First-principles data

When monoclinic molybdenum(III) sulfide (Mo$_{2}$S$_{3}$) in P2$_{1}$/m is calculated with r²SCAN, the total magnetic moment per atom is 0.03 μB per atom.
We ran r²SCAN on hexagonal iron(III) selenite (Fe$_{2}$(SeO$_{3}$)$_{3}$) in P6$_{3}$/m and found that its volume is 14.3 Å3/atom. Experimentally, Fe2(SeO3)3 (P63/m) has a volume of 14.04 Å³/atom (293 K, diffraction).
We ran vdW-DF3-opt2 on GdRh2Si2 in I4/mmm and found that its P-wave velocity is 5.75 km s⁻¹, its shear-wave speed is 3.30 km s⁻¹ and its Θ$_{D}$ is 428 K.
We ran RPBE on trigonal iron dibromide (FeBr$_{2}$) in P$\bar{3}$m1 (remark: it relaxed far from the starting structure) and found that its formation enthalpy is -0.45 eV per atom. In the lab, it shows a formation enthalpy of -249.78 kJ/mol.
When hexagonal Hg$_{3}$AsS$_{4}$Br in P6$_{3}$mc is calculated with r²SCANh, the volume is 26.0 Å3/atom.
We ran r²SCAN+rVV10 with independent particles and G0W0's gap on zincblende cadmium(II) telluride (based on the r²SCAN-rVV10 crystal structure) (remark: at long wavelengths) and found that its n is 2.62 and its birefringence Δn is 0.000. In the lab, it shows a refractive index of 2.8 (zincblende, 300 K).
When spinel ZnGa2O4 in Fd-3m is calculated with PET-MAD, harmonic, on a structure that the potential relaxed and DFT didn't (remark: without LO-TO splitting), the top zone-centre optical mode is 698 cm⁻¹. As measured, ZnGa2O4 (Fd-3m) has a highest zone-centre phonon of 706 cm⁻¹ (powder, Raman).
When layered caesium antimony iodide is calculated with PBE0, the volume is 48.5 Å3/atom. In experiments on it, the volume is 46.04 Å³/atom (diffraction).